HLE16 gives CdSb4Te7 (No. 164) a calculated bandgap of 0.5 eV.
DFT-LDA predicts that In2Ga3AlAs6 (No. 21) (remark: doubtful: the gap is so narrow that the bands may be crossed or inverted) has a calculated bandgap of 0.1 eV.
HSEsol gives Gd2B3C2 (No. 65) (uniaxial strain ∥ [001]: -0.75%) a calculated bandgap of 0.0 eV.
HSE06 hybrid DFT gives Ga4Al2N5P (No. 8) (under an applied pressure of 2 GPa) a calculated bandgap of 1.1 eV.
PBE0@PBE gives PbSb2O6 (P-31m) a calculated bandgap of 3.8 eV. Measurements on it find a band gap of 3.54 eV (powder, UV-vis diffuse reflectance).
HSE06+D3(BJ) predicts that α-As2Te3 (C2/m) has a calculated bandgap of 0.8 eV. Measurements on it find a band gap of 1.0 eV (298 K).
r2SCAN meta-GGA gives Co2N (dicobalt nitride) (No. 136) a calculated bandgap of 0.0 eV.
WC gives Ru3Pt (No. 44) a calculated bandgap of 0.0 eV.
HSE06 hybrid DFT predicts that Cd3Zn2Te4Se (No. 8) has a calculated bandgap of 1.5 eV.
DD-r2SCANH gives C6H10Cl4N4Sn (P-1) a calculated bandgap of 3.9 eV.
HSE06 hybrid DFT gives PbGe4O9 (lead tetragermanate) (No. 5) (uniaxial strain ∥ [100]: +2.4%) a calculated bandgap of 5.3 eV.
HSE06 hybrid DFT predicts that Zr4CN3 (No. 65) has a calculated bandgap of 0.0 eV.